Simulation summary

Ag7Sn in Fm-3m, #225 by GFN1-xTB (tight binding) => lowest q = 0 optical phonon frequency ν_opt (minus sign if imaginary) 71.19 cm⁻¹
Cl2FPb in I4/mmm, #139 by vdW-DF => highest Γ-point phonon frequency of the simulation cell 373.5 cm⁻¹
Br4KRb2Tl in P2/m, #10 by DFT-LDA => theoretical band gap E_g 3.41 eV
NbCo2Cu in P4/mmm, on the lattice of NbRh2Cu by PBEsol+SOC => density of states within about 0.2 eV of the Fermi energy 0.280 states/eV per atom, largest local spin magnetic moment μ_spin 0.000 Bohr magnetons
Hf2IrTi3 in R-3m, #166 by SevenNet-0 (machine-learned potential) => enthalpy of formation -0.42 eV/atom
BInP2 in Pmc2_1, #26 by PET-OMAD-S (machine-learned potential) => lowest q = 0 optical phonon frequency ν_opt (minus sign if imaginary) 51.32 cm⁻¹
Cd2O4Pb in C2/m, #12 by PBEsol+U (remark: doubtful: the gap is so narrow that the bands may be inverted) => electron effective mass m* 0.89 m₀ [experiment: Cd2O4Pb (amorphous): electron mass 0.3 m_e]
Ba2CrVSO5 in I4mm by LAK (remark: not the ground state) => largest local spin magnetic moment μ_spin 2.817 Bohr magnetons
Co2FeSb in I4/mmm, #139, -0.5% biaxial strain parallel to (001) by CHGNet 0.3.0 (machine-learned potential) => average volume per atom 13.3 Å^3/atom
Sn2TaV in Imm2, #44 by rev-vdW-DF2 (remark: doubtful: it includes the strain energy of another functional's geometry) => energy relative to the composition-weighted average of VSn and TaSn in their P6/mmm forms 20.71 meV atom⁻¹
Cd2ZnSe3 in P3m1 by r²SCAN => lowest q = 0 optical phonon frequency ν_opt (minus sign if imaginary) 31.13 cm⁻¹, lattice thermal conductivity at 300 K, averaged over x, y and z 4.922 W/m·K, κ_L perpendicular to c at 300 K 4.845 W/m·K, c-axis lattice thermal conductivity at 300 K 5.075 W/m·K, mean κ_lat of the monoisotopic crystal at T = 300 K 5.033 W/m·K [experiment: Cd2ZnSe3 (alloy, P63mc): thermal conductivity 2.449 W/(m K) (295 K, photopyroelectric diffusivity and effusivity)]
AgGaZn5 in P4/mmm, #123 by N12 (remark: doubtful) => density of states within about 0.2 eV of the Fermi energy 0.308 states/eV per atom